* MgZn2-type BaMg2: DFT (LDA) cell volume per atom 30.9 Å3/atom [measured: volume 34.04 Å³/atom (293 K, diffraction)]
* TiGeO4 (Pnc2, orthorhombic): DFT-PBE cell volume per atom 10.0 Å3/atom
* TiMoC (I-4m2), N substituting for C (next to 2 Mo and 4 Ti), 25% N: DFT-r2SCAN cell parameter a 4.243 angstrom, lattice constant c 8.519 angstrom, ⟨d_NN⟩ (dopant site, 6-fold coordination) 2.074 angstrom, relative change in volume per atom -1.283 %
* In3Ga5Se8 (Cm), sheet, 2 layers: PBE+D3(BJ) mean nearest-neighbour (NN) spacing 2.514 angstrom, out-of-plane distance between the outermost atoms 13.46 angstrom, mean layer spacing 8.117 angstrom
* nickel thiophosphate (C2/m, monoclinic), neutral missing S atom (VS) (site 1 of 2), supercell size: 30 atoms, reference: pure elements: DFT (LDA) (remark: doubtful: it includes the strain energy of another functional's geometry) energy of formation 1.34 eV
* Nb2W3 (I4/mmm), neutral W vacancy (next to 8 W), 25-atom cell, W-rich: DFT (LDA) (remark: doubtful: it includes the strain energy of another functional's geometry) energy of formation 4.94 eV
* AgCuSn, (001) film, about 13 Å thick, with Sb for the outermost Sn: DFT-PBEsol (remark: doubtful) E_vac − E_F 4.36 eV
* antiferrodistortive strontium titanium oxide, Sc at the Ti position (ScTi), substituted fraction x = 1/8: AM05 (remark: doubtful: it includes the strain energy of another functional's geometry) ΔE_sub 1.72 eV
* InNbO4 (P2/c), (001) surface, 10.4 Å film: DFT-PBE mean nearest-neighbour (NN) spacing 1.946 angstrom, vertical distance between the film's topmost and bottommost nuclei 9.542 angstrom, shortest nearest-neighbor distance 1.815 angstrom
* PdTa2S3Se3 (Cm, monoclinic): PBE+D3(BJ) formation energy -0.82 eV per atom
* In3GaSb2P2 (Amm2, orthorhombic): MACE-MPA-0 (machine-learned potential) cell volume per atom 29.7 Å3/atom
* manganese monosulfide (R-3m, rhombohedral): DFT-PBE theoretical largest spacing between adjacent energy levels near the Fermi level 0.672 eV, theoretical HOMO-LUMO gap 0.672 eV
* beta-tin(IV) nitride, (0001) surface plane, t_film = 3.5 Å: DFT-PBE surface formation energy 0.78 J m⁻²
* SrNi2Ge2 (I4/mmm, tetragonal), (100) surface plane, t_film = 6.3 Å: DFT-PBE E_vac − E_F 3.67 eV
* AlN (F-43m), (110) surface, 9.3 Å film: HSE03 electron affinity χ 2.85 eV [measured: AlN (P63mc): electron affinity 1.9 eV]
* Ca3In2As4 (Pnnm, orthorhombic), (001) surface plane, t_film = 6.5 Å: DFT-PBEsol surface formation energy 0.89 J m⁻²
* Zr2TiSnS5Se3, sheet: DFT-PBEsol formation energy -1.09 eV per atom
* MnBi (P63/mmc), (10-10) surface, 14.9 Å film: WC total magnetic moment per atom 1.79 μB/atom
* B19 TiAu, (110) surface plane, t_film = 3.6 Å: DFT-r2SCAN (remark: doubtful: it includes the strain energy of another functional's geometry) surface formation energy 1.68 J m⁻²
* tungsten disulphide, sheet: DFT-PBEsol electron affinity χ 3.80 eV
* germanium monotelluride, (10-10) film, film thickness ~7 Å: r2SCAN+SOC electron affinity χ 4.17 eV
* YInN2 (P4/mmm, tetragonal), (110) surface plane, t_film = 9.5 Å: MACE-MPA-0 (machine-learned potential) surface formation energy 0.81 J m⁻²
* ZnCd2WN4 (Pc, monoclinic): PET-OMat-S (machine-learned potential) formation energy -0.11 eV per atom
* Sb2SSeI2 (Pmn21, orthorhombic), neutral S self-interstitial (S(i)), supercell size: 24 atoms, reference: pure elements: PBE+D3 (remark: doubtful: it includes the strain energy of another functional's geometry) energy of formation 1.35 eV
* TaNb2P3 (P-6m2, hexagonal), (11-20) surface plane, t_film = 6.7 Å: DFT-PBE mean nearest-neighbour (NN) spacing 2.482 angstrom, vertical distance between the film's topmost and bottommost nuclei 5.067 angstrom, shortest nearest-neighbor distance 2.458 angstrom
* InSiGeNbO8 (I-4m2, tetragonal): mBJ CBM effective mass 2.44 m0
* boron subphosphide (R-3m, rhombohedral), S at the P position (SP), substituted fraction x = 1/4: DFT-r2SCAN total spin moment m_s of the cell 0.998 μB, largest local magnetic moment (spin contribution) 0.351 μB
* LaRuSi3 (I4mm), (100) surface, 8.5 Å film: DFT-r2SCAN mean density of states in a window of roughly ±0.2 eV centred on E_F 0.423 states/eV per atom
* PtNiSi2 (Pmn21, orthorhombic), (100) surface plane, t_film = 10.6 Å: DFT-r2SCAN (remark: doubtful: it includes the strain energy of another functional's geometry) surface formation energy 1.71 J m⁻²
* TiNbRu4Al2 (P4/mmm, tetragonal), Zn at the Al position (ZnAl) (site 1 of 2), substituted fraction x = 1/8: DFT-r2SCAN cell parameter a 4.319 angstrom, lattice constant c 6.102 angstrom, ⟨d_NN⟩ (dopant site, 8-fold coordination) 2.655 angstrom, relative change in volume per atom 0.005 %
* Si4Ge3Sn (P3m1, trigonal), neutral missing Sn atom (VSn), supercell size: 32 atoms, reference: pure elements: DFT-PBE energy of formation 1.33 eV
* NiMoP2 (P63/mmc, hexagonal), Nb at the Mo position (NbMo), substituted fraction x = 1/8: DFT-PBE cell parameter a 3.355 angstrom, lattice constant c 11.20 angstrom, ⟨d_NN⟩ (dopant site, 8-fold coordination) 2.578 angstrom, relative change in volume per atom 0.571 %